DFT results

MnV2O4 (Fd-3m); DFT-r2SCAN; average volume per atom: 10.9 Å³/atom [experiment: volume 11.04 Å³/atom (diffraction)]
TbMo2Al4 (I4/mmm); DFT-r2SCAN; heat of formation: -0.42 eV per atom
TlAu2Pd8 (C2/m, no. 12); DFT-r2SCAN; modulus of rigidity: 44 GPa; E-modulus: 122 GPa
AuSO4 (Pbca, no. 61), cadmium on the gold site (CdAu); the study of a defect in HSE06 (with r2SCAN+rVV10's lattice and size correction); donor ionisation energy EC − ED calculated with HSE06: 1.21 eV; defect acceptor charge transition level (CTL) relative to EV from the HSE06 hybrid functional: 2.33 eV; ionisation energy of the defect's deepest level with respect to the nearer band edge (HSE06): 1.21 eV
ordered Mg0.5Zn0.5O (I41/amd, no. 141); the study of doping limits (r2SCAN, against HSE06's band edges); lowest Fermi level attainable by p-type doping, referenced to the VBM: 0.01 eV; n-type doping limit below the conduction band minimum: 0.50 eV; min(n-type doping limit below CBM, p-type doping limit above VBM): 0.01 eV
Ta2ZrC (Cmmm, no. 65); DFT-r2SCAN; bulk modulus B0: 188 GPa
LuFe10Si2 (C2/m); DFT-r2SCAN; net magnetization: 1.84 Bohr magnetons per atom
ScBi3S6 (R-3, no. 148), magnesium on the bismuth site (MgBi); r2SCAN, against HSE06's band edges; defect donor level below the conduction band edge: 1.62 eV; EA − EV: 0.82 eV; depth ΔE of the deepest defect level from the closer of Ec and Ev: 0.82 eV
M′-type TaSmO4; DFT-r2SCAN; modulus of rigidity: 75 GPa; E-modulus: 196 GPa
Ca2Mn3O8 (C2/m); r2SCAN, with HSE06's ε∞; low-frequency dielectric constant: 13.6
Ru6VSc5 (Cmmm, no. 65); DFT-r2SCAN; heat of formation: -0.56 eV per atom
ordered Mg0.25Zn0.75O (Pm-3m, no. 221); DD-RSH-CAM with spin-orbit coupling; calculated bandgap: 4.39 eV [experiment: Mg0.25Zn0.75O (alloy, wurtzite, P63mc): band gap 3.8 eV (film, 300 K, optical absorption)]
MnCu4Te4 (I-42m, no. 121); r2SCAN+rVV10; heat of formation: -0.16 eV per atom
Ti5Fe11O24 (P1, no. 1), (110) slab; DFT-r2SCAN (remark: may be polar); E_surf: 0.94 J/m²
Hf5ZrN5 (C2/m), dilute Pt solute; DFT-r2SCAN; E_sol(Pt_Hf): 1.91 eV; E_sol(Pt_Hf) at the solubility limit: 4.17 eV; volume change per Pt atom substituting for Hf: 5.0 Å^3
HfSeI (P42/mmc); r2SCAN+rVV10; average volume per atom: 27.2 Å³/atom